PET-OMAD-S (machine-learned potential) predicts that Ti2C in Fd-3m has a ΔH_f of -0.72 eV atom⁻¹.
r2SCAN meta-GGA predicts that Hf3Ti3Te4Se2 in R32, no. 155 (periodic 1/1 multilayer) has a ΔH_f of -0.89 eV atom⁻¹.
GGA-PBEsol predicts that TiNbCoNiCu2 in P3m1 (1 + 1 superlattice) has a ΔH_f of -0.09 eV atom⁻¹.
GGA-PBEsol predicts that Li4SiGeTe6 in Pmm2, no. 25 (periodic 2/2 multilayer) has a ΔH_f of -0.46 eV atom⁻¹.
PET-OMAD-S (machine-learned potential) predicts that L12 TiPd3 in Pm-3m, no. 221 has a ΔH_f of -0.68 eV atom⁻¹. Experiment gives TiPd3 (P63/mmc) a formation enthalpy of -260 kJ/mol.
WC gives Ag2BiSb in Pmma, no. 51 (periodic 1/1 multilayer) (remark: doubtful: it includes the strain energy of another functional's geometry) a ΔH_f of 0.08 eV atom⁻¹.
HSE06 hybrid DFT gives Mg3Cd3SeSTe4 in Cm, no. 8 (periodic 2/2 multilayer) a ΔH_f of -0.90 eV atom⁻¹.
revTPSS predicts that ScCo2Ga2 in I4/mmm, no. 139 (remark: doubtful: it includes the strain energy of another functional's geometry) has a ΔH_f of -0.34 eV atom⁻¹.
DFT-LDA gives AgAuAl2 in P-1, no. 2 (periodic 2/2 multilayer) (remark: doubtful: it includes the strain energy of another functional's geometry) a ΔH_f of -0.27 eV atom⁻¹.
HSE06 hybrid DFT gives gadolinium trihydride (GdH3) in P6_3/mmc, no. 194 (remark: doubtful: it includes the strain energy of another functional's geometry) a ΔH_f of -0.64 eV atom⁻¹.
r²SCAN+D3(BJ) gives ZrSnPt2S2Se6 in Pm (1 + 1 superlattice) a ΔH_f of -0.74 eV atom⁻¹.
GGA-PBEsol gives Cu3In in I4/mmm, no. 139 a ΔH_f of 0.02 eV atom⁻¹.
GGA-PBEsol predicts that Rb2AgP in Cmcm, no. 63 has a ΔH_f of -0.31 eV atom⁻¹.
PET-OMat-S (machine-learned potential) predicts that Rb2SrCaAsP in Pm, no. 6 (periodic 2/2 multilayer) has a ΔH_f of -0.77 eV atom⁻¹.
r2SCAN meta-GGA predicts that SrNiCuGe in P6_3mc, no. 186 has a ΔH_f of -0.36 eV atom⁻¹.
MACE-MPA-0 (machine-learned potential) predicts that Ce2CuAgO2S2 in P-4m2, no. 115 (periodic 1/1 multilayer) has a ΔH_f of -1.98 eV atom⁻¹.